Calculated properties

B2 CoTi (Pm-3m, no. 221); LDA (VWN); magnetic moment per atom: 0.1 Bohr magnetons per atom
CoPt2Cu4 (Immm), (100) surface, 5.3 Å film; PBEsol; magnetic moment per atom: 0.3 Bohr magnetons per atom
CoRuZrSc (P4mm, no. 99); r2SCAN (remark: doubtful); magnetic moment per atom: 0.1 Bohr magnetons per atom
Co6Mn2TiAs6 (R-3, no. 148); BEEF-vdW; magnetic moment per atom: 0.5 Bohr magnetons per atom
InRuI6 (C2, no. 5), nanosheet, 1-layer; LDA; magnetic moment per atom: 0.1 Bohr magnetons per atom
LuGdO3 (Pnma, no. 62); HSE06; magnetic moment per atom: 1.4 Bohr magnetons per atom
OsLiF6 (R-3, no. 148); vdW-DF-C09 (remark: doubtful: it relaxed to a cell whose proportions differ from the given one's by over 8%); magnetic moment per atom: 0.4 Bohr magnetons per atom
WCoGe (P-62m), (10-10) surface, 10.4 Å film; r2SCAN+rVV10 (remark: doubtful: the cells may differ in a second way, such as a distortion that only some of them made, so their differences needn't come from the stated change); magnetic moment per atom: 0.2 Bohr magnetons per atom
FeCrSb4 (P2/m, no. 10), (110) face, film thickness 8.3 Å; r2SCAN; magnetic moment per atom: 1.0 Bohr magnetons per atom
CoIr2Ru (I4/mmm, no. 139), (100) face, film thickness 5.6 Å; HSE06; magnetic moment per atom: 1.0 Bohr magnetons per atom
Pt8Fe (I4/mmm, no. 139); HSE06; magnetic moment per atom: 0.8 Bohr magnetons per atom
MnGaSn (I4/mmm), (001) surface, 18.3 Å film; LDA; magnetic moment per atom: 0.7 Bohr magnetons per atom
FeNi (I4_1/amd, no. 141), (101) face, film thickness 12.5 Å; HSE12s; magnetic moment per atom: 2.1 Bohr magnetons per atom
Al2RhFe (P4/mmm, no. 123), (110) face, film thickness 6.2 Å; BEEF-vdW; magnetic moment per atom: 0.5 Bohr magnetons per atom
Cu2Ge3O8 (C2/m, no. 12), (100) face, film thickness 9.6 Å; r2SCAN+D3(BJ)-ATM (remark: not the ground state); magnetic moment per atom: 0.2 Bohr magnetons per atom
Cu6NiCo (P3m1, no. 156), (11-20) face, film thickness 6.2 Å; HSE06; magnetic moment per atom: 0.3 Bohr magnetons per atom
NiRb2Cl5 (I4mm, no. 107); PBEsol+SOC; magnetic moment per atom: 0.1 Bohr magnetons per atom
CrSb3S8 (R-3m, no. 166); rev-vdW-DF2; magnetic moment per atom: 0.1 Bohr magnetons per atom
MnMgF4 (C2/c, no. 15), (001) face, film thickness 3.6 Å; PBEsol; magnetic moment per atom: 0.8 Bohr magnetons per atom
CuNi2Mn (I4/mmm, no. 139), (100) face, film thickness 7.2 Å; PBEsol; magnetic moment per atom: 1.1 Bohr magnetons per atom
chromium(III) phosphide (CrP) (I4_1md, no. 109), (100) face, film thickness 9.0 Å; LDA; magnetic moment per atom: 0.4 Bohr magnetons per atom
MnBeSe2 (P-4m2); r2SCAN; magnetic moment per atom: 1.2 Bohr magnetons per atom
OsPuB4 (Cmmm, no. 65), (010) face, film thickness 9.4 Å; PBEsol (remark: not the ground state); magnetic moment per atom: 0.7 Bohr magnetons per atom
CoLa2SrBaTe2O12 (R3, no. 146); PBEsol; magnetic moment per atom: 0.2 Bohr magnetons per atom
TaCrC2 (P4/mmm, no. 123), (110) face, film thickness 8.6 Å; PBEsol (remark: doubtful); magnetic moment per atom: 0.4 Bohr magnetons per atom
AlB2-type chromium diboride (P6/mmm, no. 191); PBEsol; magnetic moment per atom: 0.2 Bohr magnetons per atom
Pt2VSSe5 (Cm, no. 8), nanosheet, 1-layer; MVS; magnetic moment per atom: 0.1 Bohr magnetons per atom
inverse Heusler CoFe2Si; PBEsol; magnetic moment per atom: 1.2 Bohr magnetons per atom [expt.: saturation moment per atom = 1.248 μB (inverse Heusler Xa (Hg2CuTi type))]
NbV2C2 (R-3m), (11-20) surface, 7.5 Å film; HSE06; magnetic moment per atom: 0.2 Bohr magnetons per atom
Sn2IrEu (Cmcm, no. 63), (001) face, film thickness 7.5 Å; HSE06; magnetic moment per atom: 1.8 Bohr magnetons per atom
Ni4Fe3 (Immm, no. 71); LDA; magnetic moment per atom: 1.5 Bohr magnetons per atom
Fe7Zr6 (R-3m, no. 166), (10-11) face, film thickness 4.2 Å; PBEsol+SOC; magnetic moment per atom: 0.8 Bohr magnetons per atom